Simulation summary

[DFT-HSE06] Ta2NbC2N [Cm]: formation energy = -0.61 eV/atom
[DFT (LDA)] triclinic WPt [P-1] (remark: doubtful: it includes the strain energy of another functional's geometry): formation energy = -0.20 eV/atom
[DFT-PBEsol] BeCd2Zn5Te8 [R3m]: formation energy = -0.36 eV/atom
[PET-OMat-S (machine-learned potential)] hexagonal Ti6Si2P [P-62m]: formation energy = -0.84 eV/atom
[DFT-HSE06] tetragonal NaAlI4 [I-4]: formation energy = -1.10 eV/atom
[DFT (LDA)] cubic Mg4ZnCd3Hg4 [P-43m]: formation energy = -0.08 eV/atom
[BLYP] Cs2GaCl5 [I4mm]: formation energy = -1.66 eV/atom
[DFT-HSE06] tetragonal CaOs2As2 [I4/mmm] (remark: doubtful: it includes the strain energy of another functional's geometry): formation energy = -0.40 eV/atom
[DFT (LDA)] CsHg2GaSe4 [I222]: formation energy = -0.56 eV/atom
[r²SCAN+SOC] rhombohedral CdSnS3 [R-3] (remark: doubtful: it includes the strain energy of another functional's geometry): formation energy = -0.58 eV/atom
[vdW-DF-cx] orthorhombic YAlO3 [Pmc2_1] (remark: doubtful: it includes the strain energy of another functional's geometry): formation energy = -3.60 eV/atom [experiment: YAlO3 (perovskite, Pnma): formation enthalpy -1813.4 kJ/mol, or -3.7589 eV/atom (298 K)]
[WC] Pb5CdSe3Te3 [P3m1] (remark: doubtful: it includes the strain energy of another functional's geometry): formation energy = -0.43 eV/atom
[AM05] hexagonal Ni2GaGe [P6_3/mmc] (remark: doubtful: it includes the strain energy of another functional's geometry): formation energy = -0.29 eV/atom
[vdW-DF3-opt2] Mg2HgZn2Te5 [R3m] (remark: doubtful: it includes the strain energy of another functional's geometry): formation energy = -0.50 eV/atom
[OFR2] tetragonal CoAu [P4/nmm] (remark: doubtful: it includes the strain energy of another functional's geometry): formation energy = 0.14 eV/atom
[DFT (LDA)] KSeO2Br [P21/m] (remark: doubtful: it includes the strain energy of another functional's geometry): formation energy = -1.34 eV/atom
[r²SCAN+rVV10] orthorhombic CoAg7 [Fmmm]: formation energy = 0.13 eV/atom
[DFT-HSE06] famatinite Cu3SbS4 (remark: doubtful: it includes the strain energy of another functional's geometry): formation energy = -0.32 eV/atom [experiment: formation enthalpy -248 kJ/mol (powder, 298 K, EMF)]
[DFT-PBEsol] orthorhombic TaWNb [Amm2]: formation energy = -0.05 eV/atom
[SevenNet-l3i5 (machine-learned potential)] orthorhombic Lu3ScTe3O4 [Amm2]: formation energy = -2.55 eV/atom
[DFT-HSE06] hexagonal Ta2P3 [P-6m2] (remark: doubtful: it includes the strain energy of another functional's geometry): formation energy = -0.76 eV/atom
[r²SCAN+rVV10] hexagonal HfZrZn [P6_3/mmc]: formation energy = -0.10 eV/atom
[DFT-r2SCAN] tetragonal BaP2 [I4_1/amd]: formation energy = -0.85 eV/atom
[PET-OMat-S (machine-learned potential)] AgAlSe2 [P-4m2]: formation energy = -0.59 eV/atom
[PET-MAD-S 1.6 (machine-learned potential)] orthorhombic PtRh3 [Cmmm]: formation energy = -0.05 eV/atom
[OFR2] orthorhombic La2Ta3NbIr4 [C222]: formation energy = -0.63 eV/atom
[DFT-HSE06] tetragonal CuAu2SbSe4 [I-4]: formation energy = -0.09 eV/atom
[PET-OMAD-S (machine-learned potential)] trigonal Al2In3Ga3N8 [P3m1]: formation energy = -0.53 eV/atom
[DFT-r2SCAN] hexagonal Mg3BN3 [P6_3/mmc]: formation energy = -1.04 eV/atom
[DFT-HSE06] Cs2CoF6 [Fm-3m] (remark: doubtful: the run may have ended in a false, metastable or unconverged electronic or spin state): formation energy = -2.41 eV/atom
[DFT-r2SCAN] La2GaSi2 [Immm]: formation energy = -0.68 eV/atom
[PBEsol+D3(BJ)] rhombohedral In2PbBr6 [R3] (remark: doubtful: it includes the strain energy of another functional's geometry): formation energy = -0.95 eV/atom